Simulation summary

Pt₁₂Pd₃Ga (P4/mmm) by r²SCAN => lattice constant a 3.927 Å, lattice constant c 15.67 Å
rock-salt CaO (Fm-3m), Br substituting for O, 1 in 16 by MS1 (remark: doubtful: it includes the strain energy of another functional's geometry) => substitution energy 6.41 eV
Nb₃Pd (Pm-3n), V_Nb⁰ center, supercell of 32 atoms by r²SCAN => mean outward shift of the defect site's first shell of neighbours -0.020 Å, largest shift of a host atom 0.090 Å
BeZnS₂(010) slab (Pmn2₁), 21.7 Å thick film by r²SCAN => ionization energy 6.24 eV
BaSrHf₂O₆ (Pm) by MACE-MPA-0 (machine-learned potential) => volume 21.9 Å³/atom
TiSnPt₂Se₈ (P3m1), Sn_Pt⁰ center (site 1 of 2), supercell of 36 atoms by HSE06+D3(BJ) => density of states within about 0.4 eV of the Fermi level 0.102 states/eV per atom
Ru₂Co(0001) slab (P-3m1), 12.6 Å thick film by MS-B86bl => net moment 0.62 μB/atom
Ta3Cu2 (I4/mmm) by PET-OMAD-S (machine-learned potential) => bulk modulus 178 GPa
Li₃AlGa₂O₆ (Cm) by PBEsol => transverse speed of sound in a polycrystal 3.320 km/s, elastic Debye temperature 503.2 K
Ta₂Pt₉Al (P4/mmm), V_Ta⁰ center, relative to the pure elements, supercell of 24 atoms by WC (remark: doubtful: it includes the strain energy of another functional's geometry) => defect formation energy 2.31 eV
TiMoAlN (P-3m1) by SG4 => density of states within about 0.4 eV of the Fermi level 0.622 states/eV per atom
perovskite calcium ruthenium trioxide by r2SCAN+rVV10 => calculated band gap 0.00 eV; vs experiment: band gap 0 eV (a metal, no gap)
MgCd₆ZnSe₈ (I-4m2), As_Se center (next to 3 Cd and 1 Mg), on 1 of 16 sublattice sites by mBEEF (remark: doubtful: it includes the strain energy of another functional's geometry) => substitution energy 2.27 eV
Cu₂SiS₃(010) slab (Imm2), 10.8 Å thick film by HSE06 => calculated smallest direct gap 1.380 eV; vs experiment: bulk Cu2SiS3 (Cc): band gap 2.56 eV (powder)
ScFeSi(100) slab (I4/mmm), 5.8 Å thick film by MACE-MPA-0 (machine-learned potential) => surface energy 1.78 J/m2
Ti2Te3Se3 (Pm) by SevenNet-l3i5 (machine-learned potential) (remark: doubtful: it includes the strain energy of another functional's geometry) => energy of mixing from TiSe3 and TiTe3 in the P21/m structure -5.350 meV/atom
YRh₂GaSi (P4/nmm) by r²SCAN => density of states within about 0.2 eV of the Fermi level 0.585 states/eV per atom
TaNb₂W₂Si₁₀(010) slab (Fmmm), 8.0 Å thick film by PET-OMat-S (machine-learned potential) => surface energy 2.01 J/m2
sulphur (S) (C222₁) by HSE06+D3(BJ) => mean electron mass 0.68 m_e
Ru₄Co₉Cu (P3m1) by PET-OMat-S (machine-learned potential) => bulk modulus 194 GPa
Cd₄SSeTe₂ (Pmm2), V_S⁰ center, supercell of 32 atoms by HSE06@PBE => calculated widest gap near the Fermi level 1.895 eV, calculated gap between filled and empty levels 1.895 eV
Mg3ScPt12 (P4/mmm), neutral Sc-on-Mg antisite (site 1 of 2), 32-atom cell by HSE06 => density of states within about 0.4 eV of the Fermi level 0.599 states/eV per atom
Ti5In2N3 (R-3m), Pb substituting for In, 1 in 8 by PET-OMat-S (machine-learned potential) => substitution energy 0.67 eV
Sr₃Cd₂P₄(010) slab (C2/m), 6.4 Å thick film by PBEsol (remark: doubtful: the gap is so narrow that the bands may be crossed or inverted) => calculated band gap 0.02 eV